With r2SCAN, we obtain for CaAl4O7 in C2/c a static permittivity of 9. Experimentally, it has a static permittivity of 8.45 (powder, microwave dielectric measurement).
With r²SCAN+D3(BJ)-ATM, we obtain for rhombohedral InS in R-3m, No. 166 a computed band gap of 1.2 eV. In the lab, InS (orthorhombic, Pnnm) shows a band gap of 1.9 eV.
With r2SCAN, we obtain for chalcopyrite GaAgS2 in I-42d, No. 122 a lattice constant a of 5.756 Å, a lattice constant c of 10.39 Å, a density of 4.663 g/cm³, a mean distance to the nearest neighbour of 2.354 Å, a shortest distance from S to its first shell of neighbours of 2.287 Å and a longest distance from S to its first shell of neighbours of 2.556 Å. Experiment gives it a = 5.75 Å (chalcopyrite, 300 K) and a density of 4.58 g/cm³.
Calculations on CuPt-ordered Ga2AsSb in R3m, No. 160 with PBEsol yield a computed band gap of 0.0 eV. When GaAs0.5Sb0.5 (alloy, F-43m) is measured, the band gap is 0.81 eV.
With PBEsol, we obtain for tetragonal ZnSrBa2 in P4mm, No. 99 a bulk modulus of 14 GPa.
Calculations on triclinic IrCdRbBr5Cl in P1, No. 1 with HISS yield a bulk modulus of 16 GPa.
With r²SCAN+SOC, we obtain for AlTi2C MAX phase a volume of 14 Å³/atom.
With HSE06, we obtain for orthorhombic Ba2SiS4 in Ama2, No. 40 (on the lattice of Sr2SiS4) a mean distance to the nearest neighbour of 2.338 Å and a mean distance from the Ba site to its first shell of neighbours of 3.083 Å.
Calculations on hexagonal Zn5Au in P-62m, No. 189 with r2SCAN (remark: without LO-TO splitting) yield a top optical phonon of 205 cm-1.
Calculations on hexagonal Ru3Ti3GeSi2 in P-62m, No. 189 with OFR2 yield an energy of formation of -0.7 eV/atom.
With r2SCAN, we obtain for tetragonal Al3Rh2Nb in P4/mmm, No. 123 (+2% biaxial strain in the (001) plane, other dimensions held) a mean distance to the nearest neighbour of 2.644 Å, a shortest distance from Al to its first shell of neighbours of 2.590 Å and a longest distance from Al to its first shell of neighbours of 3.008 Å.
With PBEsol, we obtain for trigonal Tb2O2S in P-3m1, No. 164 a lowest optical phonon at the zone centre (negative if imaginary) of 99.28 cm⁻¹.
Calculations on trigonal Sn2AgIn2 in P3m1, No. 156 with r2SCAN yield a density of states within about 0.2 eV of the Fermi level of 0.463 states/eV per atom, a Drude plasma energy (mean over directions) of 7.421 eV, a Drude plasma energy (in the basal plane) of 7.021 eV, a Drude plasma energy (along c) of 8.165 eV, a resistivity times mean free path, ρλ (mean over directions) of 10.33 10⁻¹⁶ Ω m² and a resistivity times mean free path, ρλ (in the basal plane) of 11.47 10⁻¹⁶ Ω m².
With r2SCAN, we obtain for cubic InRh2Zn in Fm-3m, No. 225 (on the lattice of FeRh2In) (remark: without LO-TO splitting) a top optical phonon of 206 cm-1.
Calculations on tetragonal AlPd2TiSr in I-4m2, No. 119 with PBEsol yield a phonon-limited resistivity at 300 K of 108 μΩ cm.
Calculations on orthorhombic InTe in Pnnm, No. 58 with PET-MAD-S 1.6 (machine-learned potential) (remark: doubtful: it relaxed to a cell whose proportions differ from the given one's by over 8%) yield a volume of 33 Å³/atom. Measurements on InTe (Fm-3m) find a volume of 29.22 Å³/atom (diffraction).
With optPBE-vdW, we obtain for Tl2SBr2Cl4 in I4/mmm a volume of 28 Å³/atom.
Calculations on Mo2H in I41/amd (on the lattice of V2H) with r2SCAN yield a phonon-limited resistivity at 300 K of 42 μΩ cm.
Calculations on tetragonal AlGa6N7 in I-4m2, No. 119 with PBEsol yield a transverse speed of sound in a polycrystal of 4.326 km/s and an elastic Debye temperature of 639.2 K.
Calculations on orthorhombic Pb3Se4 in Pbam, No. 55 with optB88-vdW yield a computed band gap of 0.0 eV.
Calculations on LiTaOsSn in F-43m with LDA yield an energy of formation of -0.3 eV/atom.
Calculations on wurtzite BP with RPA@r²SCAN yield an energy relative to the zinc blende structure of 15.39 meV/atom.
Calculations on trigonal In2Se in P-3m1, No. 164 with WC+SOC yield a density of states within about 0.2 eV of the Fermi level of 0.309 states/eV per atom and a mean Fermi velocity of 8.322 10⁵ m/s.
Calculations on Ag2LiRhH6 in P-3m1 with PBEsol yield a mean electron mass of 0.48 m_e.